Computed values

According to r²SCAN, Sc2BiSb5S12 (P1) has a mean distance from Sb to its 6 nearest neighbours of 2.876 Å.
At the vdW-DF3-opt1 level, Ta3Ge4Si2 (C222) (remark: doubtful: it includes the strain energy of another functional's geometry) shows a formation energy of -0.31 eV per atom.
According to GGA-PBEsol, Y4Si3GeO14 (Pm) has a static dielectric constant of 10.1.
At the r²SCAN level, MgCuP (F-43m) shows a formation energy of -0.46 eV per atom.
At the HSE level, CsAcSeTe (R3m) (ε_[0001] = -0.8%, uniaxial) (remark: without LO-TO splitting) shows a highest zone-center phonon of 130 cm⁻¹.
According to r²SCAN, ordered Sr0.25Ca0.75S (P4/mmm) (ε_[110] = -0.75%, uniaxial) has an energy relative to the unstrained cell of 0.536 meV/atom and a uniaxial stress, positive in tension of -0.964 GPa.
According to r²SCAN, TlInRuH6 (P312) (remark: doubtful) has a hole mass (harmonic mean over directions) of 2.694 m_e.
According to PET-OMat-S (machine-learned potential), Ca2AgAuCu2Si4 (C222) has a bulk modulus of 86 GPa.
At the GW (G₀W₀@r2SCAN) level, Mg3Zn2Se5 (C2/m) shows a theoretical smallest direct gap of 1.623 eV.
At the DFT-LDA level, CaZn3SeTe3 (R3m) (remark: doubtful: the cell is unstable against strain in DFT) shows an elastic constant C11 of 73.92 GPa, an elastic constant C12 of 38.89 GPa, an elastic constant C13 of 31.81 GPa, an elastic constant C33 of 88.77 GPa and an elastic constant C44 of -13.85 GPa.
According to DFT-LDA, Cu2SnTe3 (Imm2) has a volume of 27.5 Å³ per atom.
According to r²SCAN, HfCrPt4 (Pmmm) (remark: not the ground state; doubtful) has a shear modulus (Hill average) of 57.56 GPa, a Young's modulus (Hill average) of 157.6 GPa, a Poisson's ratio (Hill average) of 0.369, a longitudinal speed of sound in a polycrystal of 3.965 km/s, a transverse speed of sound in a polycrystal of 1.806 km/s and an elastic Debye temperature of 241.2 K.
At the PET-OMAD-S (machine-learned potential) level, In4S4TeSe (Imm2) shows a volume of 30.8 Å³ per atom.
According to r2SCAN+D3(BJ)-ATM, Mg2WO5 (Cmcm) (remark: without LO-TO splitting) has a highest zone-center phonon of 895 cm⁻¹.
At the MS-PBEl level, Ti5W3 (Cmmm) shows a density of states within about 0.2 eV of the Fermi level of 1.202 states/eV per atom.
According to M11, Al2CS (P-4m2) (at 3 GPa) has a theoretical band gap of 5.83 eV.
At the r²SCAN level, MoPt2 (Immm) (ε_[100] = -1%, uniaxial) shows a volume of 15.0 Å³ per atom. When unstrained MoPt2 (Immm) is measured, the volume is 15.06 Å³/atom (diffraction).
According to rVV10, L12 Pt3Ag (Pm-3m) (ε_[001] = -0.8%, uniaxial) has a volume of 16.5 Å³ per atom. Experiment gives unstrained Pt3Ag (Pm-3m) a volume of 14.83 Å³/atom (diffraction).
According to r²SCAN, 1T-TiSe2 has a density of states within about 0.2 eV of the Fermi level of 0.225 states/eV per atom and a mean Fermi velocity of 3.226 10⁵ m/s.
According to HSE, rhombohedral BiFeO3 (-2% (10-10) biaxial strain) has a lowest optical phonon at the zone centre (negative if imaginary) of 70.15 cm⁻¹.
According to DFT-LDA, ordered BeMgSe1.5Te0.5 (R3m) (ε_[1-100] = -1%, uniaxial) has a volume of 22.1 Å³ per atom.
According to Stillinger-Weber (force field), ordered Cd0.75Zn0.25S0.125Se0.875 (P3m1) has a shear modulus (Hill average) of 31.41 GPa, a Young's modulus (Hill average) of 79.77 GPa, an elastic constant C11 of 107.4 GPa, an elastic constant C12 of 38.71 GPa, an elastic constant C13 of 32.21 GPa and an elastic constant C33 of 99.69 GPa.
According to GGA-PBEsol, NbCr2C2N (Amm2) has a bulk modulus of 343 GPa.
At the GGA-PBEsol level, CoPt3 (R-3m) (remark: without LO-TO splitting) shows a highest zone-center phonon of 265 cm⁻¹.
At the SCAN level, ZnGa4As4S (R3m) (remark: doubtful: it includes the strain energy of another functional's geometry) shows a formation energy of -0.47 eV per atom.
According to r²SCAN, MgCd3Hg2S6 (P3m1) (-0.8% uniaxial strain along [11-20]) has a volume of 25.1 Å³ per atom.
At the mTASK level, Al2CO (P-4m2) shows an electron effective mass of 0.29 electron masses.
At the GGA-PBEsol level, LiLa2AuO2Te2 (P-4m2) (+1.5% (001) biaxial strain) shows an energy relative to the unstrained cell of 3.397 meV/atom and a mean in-plane stress, positive in tension of 1.704 GPa.
According to GGA-PBEsol, SrNiAgZn (R3m) has a volume of 21.0 Å³ per atom.
According to HSE, HfZr3Pd2 (P4mm) has an elastic constant C33 of 146.8 GPa, an elastic constant C44 of 63.62 GPa, a Poisson's ratio (Hill average) of 0.331, a longitudinal speed of sound in a polycrystal of 4.629 km/s, a transverse speed of sound in a polycrystal of 2.327 km/s and an elastic Debye temperature of 286.9 K.
At the r²SCAN level, Co2NbSi2 (I4/mmm) (+2.4% biaxial strain in (100), no Poisson relaxation) shows a density of states within about 0.2 eV of the Fermi level of 0.475 states/eV per atom, an energy relative to the unstrained cell of 22.20 meV/atom and a mean in-plane stress, positive in tension of 11.12 GPa.
According to PET-OMAD-S (machine-learned potential), Hf2TiTe3H6 (Cm) has a formation energy of -0.54 eV per atom.